r2SCAN predicts that U3Si5B7 in Pm has a volume of 13 Å^3/atom.
r²SCAN+U gives orthorhombic Cr3MoO8 in Cmmm a volume of 10 Å^3/atom.
r2SCAN gives monoclinic Sn2WO5 in C2/m a volume of 17 Å^3/atom.
r²SCAN+rVV10 predicts that triclinic Y6NiI10 in P-1 has a volume of 36 Å^3/atom. In experiments on it, the volume is 36.06 Å³/atom (293 K, diffraction).
r²SCAN+U predicts that monoclinic CoU2O6 in C2/c has a volume of 13 Å^3/atom.
PBE predicts that SrAg2 in Fd-3m has a volume of 25 Å^3/atom. As measured, SrAg2 (Imma) has a volume of 25.57 Å³/atom (diffraction).
r²SCAN+D4 gives monoclinic (As4S5)(As4OS5) in Cm (spin polarisation off) a volume of 26 Å^3/atom.
r²SCAN+rVV10 predicts that tetragonal CaNi5Sn2 in I4/mcm has a volume of 16 Å^3/atom.
r2SCAN predicts that TiTa3BeB in Aem2 has a volume of 14 Å^3/atom.
r2SCAN predicts that cubic CsRbTc2I6 in Fm-3m has a volume of 41 Å^3/atom.
r2SCAN gives orthorhombic NaVN2 in Cmce a volume of 15 Å^3/atom.
r²SCAN+rVV10 gives tetragonal Li6Si2O7 in P-421m a volume of 10 Å^3/atom. In the lab, Li6Si2O7 (P-421m) shows a volume of 9.68 Å³/atom (diffraction).